Simulation summary

Within r2SCAN, a Ga2NiV(110) slab in P4/mmm (7.7 Å film) is found to have a mean density of states in a window of roughly ±0.2 eV centred on E_F of 0.630 states/eV per atom.
As measured, LaNbO4 (C2/c) has a = 5.558, b = 11.529, c = 5.201 Å (monoclinic fergusonite, 300 K, I2/a setting, powder XRD, on the paper's own axes). Within PBEsol, m-lanthanum niobate (remark: doubtful: this method may have relaxed the cell to another structure than the given one) is found to have a lattice constant a of 7.549 Å, a unit-cell edge length b of 11.49 Å and a lattice parameter c of 5.344 Å.
Bi-site Cd in a sheet of Bi2In2Sb2Te9 (1 in 4) was studied in SevenNet-l3i5 (machine-learned potential), where its substitution energy equals 0.05 eV.
an IrMgTaZn(110) slab in F-43m (4.4 Å film) was studied in HISS, where its calculated E_gap equals 0.00 eV.
Within LDA, Pd substituting for Ni (site 2 of 2) in Ni6InSn in P-6m2 (1 in 18) (remark: doubtful: it includes the strain energy of another functional's geometry) is found to have a substitution energy of -0.14 eV.
Within HSE06, an α-gallium oxide(11-20) slab in R-3c (7.5 Å film) is found to have an ionization potential (IP) of 8.17 eV.
Within r²SCAN+rVV10, a PS2Sc4Si(100) slab in I-4m2 (7.9 Å film) is found to have a work function of 3.60 eV.
Within r²SCAN+SOC, AgAuCu4Ga2Te8 in Imm2 (remark: doubtful: it includes the strain energy of another functional's geometry) is found to have a mixing energy relative to AuCu2GaTe4 and AgCu2GaTe4 in the Amm2 structure of -0.267 meV/atom.
Os2SSb2Te in P-1 was studied in PBEsol, where its enthalpy of formation equals -0.16 eV per atom.
Within PBEsol+D3, a neutral Pb vacancy in a sheet of PbZnTe2 (36-atom cell, from the pure elements) (remark: doubtful: it includes the strain energy of another functional's geometry) is found to have an E_f of 2.57 eV.
The (100) surface of Cd2Zn3SSe4 in C2 (13.7 Å film) was studied in HISS (remark: doubtful: it includes the strain energy of another functional's geometry), where its surface energy equals 0.78 J/m².
an Ac2H4S2Sr(100) slab in I4/mmm (4.2 Å film) was studied in HSE06, where its calculated minimum direct band gap equals 3.109 eV.
The (010) surface of CuGe3As4 in Pmn21 (13.3 Å film) was studied in r2SCAN, where its surface energy equals 0.53 J/m².
SSeTa6Te14W2 in Pm was studied in PET-MAD-S 1.6 (machine-learned potential) (remark: doubtful: it includes the strain energy of another functional's geometry), where its enthalpy of formation equals -0.37 eV per atom.
Within SevenNet-l3i5 (machine-learned potential), neutral antisite Ag on the Ba sublattice in AgAuBa2Sb2 in P-6m2 (24-atom cell, from the pure elements) is found to have an E_f of 3.26 eV.
Within PBEsol, Mg-site Ag (12-fold site) in Mg2Rh in P-62m (1 in 18) is found to have a substitution energy of 0.56 eV.
Within HISS, an Au3Pd4Sc(100) slab in I4/mmm (10.2 Å film) is found to have a calculated E_gap of 0.00 eV.
Within r²SCAN+D3(BJ), HfPt3S2Se6 in Cm is found to have a lattice constant a of 23.73 Å, a unit-cell edge length b of 3.674 Å and a lattice parameter c of 6.249 Å.
Within r²SCAN+D3(BJ), Hf2SSe3Te2Zr in Cm is found to have an enthalpy of formation of -1.43 eV per atom.
Within BEEF-vdW, Al2Co3Mo in P4/mmm is found to have a mean density of states in a window of roughly ±0.4 eV centred on E_F of 0.571 states/eV per atom.
an AlCoCuTa(110) slab in F-43m (4.2 Å film) was studied in HISS+SOC, where its ionization potential (IP) equals 4.78 eV.
an AuPd5(010) slab in C2/m (16.6 Å film) was studied in HSE06 (remark: doubtful), where its mean density of states in a window of roughly ±0.2 eV centred on E_F equals 1.263 states/eV per atom.
an InN2Sc(11-20) slab in P3m1 (3.6 Å film) was studied in N12, where its calculated minimum direct band gap equals 1.528 eV.
Within BEEF-vdW, Co4NiPt4Rh5 in Pm is found to have a mean density of states in a window of roughly ±0.4 eV centred on E_F of 1.376 states/eV per atom, a spin polarization near E_F of -21.24 % and a maximum spin magnetic moment on a single atom of 1.902 μ_B.